{"formula": "Mo2WSi2C5", "sg": "R3m, rhombohedral", "xc": "PBEsol", "calculated band gap [eV]": 0.00}
{"formula": "ZnGaSnBi3", "sg": "Imm2", "case": "+2.25% shear strain between [001] and [100]", "xc": "r2SCAN", "calculated band gap [eV]": 0.00}
{"formula": "cobalt distannide", "sg": "I4/mcm, tetragonal", "case": "+2% axial strain in the [100] direction", "xc": "SevenNet-0 (machine-learned potential)", "energy relative to the unstrained cell [meV/atom]": 1.232, "uniaxial stress, positive in tension [GPa]": 1.012}
{"formula": "Mn2PdGaN", "sg": "P4/mmm, tetragonal", "case": "fixed FePdMn2N cell", "xc": "HSE06", "density of states within about 0.2 eV of the Fermi level [states/eV per atom]": 0.261, "spin polarisation near the Fermi level [%]": -36.96, "largest spin moment on one atom [μB]": 3.574}
{"formula": "Ba5SnS6", "sg": "C2/m", "case": "+3% biaxial strain in the (100) plane", "xc": "PET-OMat-S (machine-learned potential)", "volume [Å³/atom]": 33.3}
{"formula": "PbPdPt2O6", "sg": "Cmmm", "xc": "SCAN+rVV10", "volume [Å³/atom]": 12.3}
{"formula": "InAlS2", "sg": "C2/m", "xc": "OFR2", "density of states within about 0.2 eV of the Fermi level [states/eV per atom]": 0.048}
{"formula": "Sn2Sc2O7", "sg": "Fd-3m, cubic", "xc": "SevenNet-l3i5 (machine-learned potential)", "bulk modulus [GPa]": 169}
{"formula": "cubic spinel Rh2CuO4", "xc": "SCAN", "density of states within about 0.4 eV of the Fermi level [states/eV per atom]": 0.648, "spin polarisation near the Fermi level [%]": -51.20, "largest spin moment on one atom [μB]": 0.399, "experiment": "Rh2CuO4 (tetragonally distorted spinel, I41/amd): ordered moment 0.56 μB (powder, for Cu, 4 K, neutron scattering)"}
{"formula": "ZrSrN2", "sg": "I-42d, tetragonal", "case": "pressure: 3 GPa", "xc": "PBEsol", "calculated band gap [eV]": 2.16}
{"formula": "Hf3Y4", "sg": "I4/mmm, tetragonal", "xc": "PET-OMat-S (machine-learned potential)", "volume [Å³/atom]": 27.5}
{"formula": "manganese aluminum", "sg": "Pm-3m, cubic", "case": "+0.75% axial strain in the [111] direction", "xc": "WC", "volume [Å³/atom]": 12.5}
{"formula": "Zn4S2SeTe", "sg": "Pm", "case": "-1.6% biaxial strain in the (001) plane", "xc": "HSE06", "volume [Å³/atom]": 22.5}
{"formula": "Ga2Ir3Sr", "sg": "P6/mmm, hexagonal", "case": "shear strain of +1.12% between the [1-100] and [11-20] directions", "xc": "PBEsol", "remark": "doubtful", "density of states within about 0.2 eV of the Fermi level [states/eV per atom]": 0.513}
{"formula": "AlTi4C2O", "sg": "P-6m2, hexagonal", "xc": "r2SCAN", "density of states within about 0.2 eV of the Fermi level [states/eV per atom]": 0.360, "shear modulus (Hill average) [GPa]": 140.3, "Young's modulus (Hill average) [GPa]": 334.9, "elastic constant C11 [GPa]": 390.3, "elastic constant C12 [GPa]": 82.72, "elastic constant C13 [GPa]": 82.99}
{"formula": "Ag2HgGeSeTe3", "sg": "Aem2", "case": "Cm order with 42% unlike pairs", "xc": "LDA", "remark": "doubtful: it includes the strain energy of another functional's geometry", "energy relative to the Cm order with 50% unlike pairs [meV/atom]": -2.052}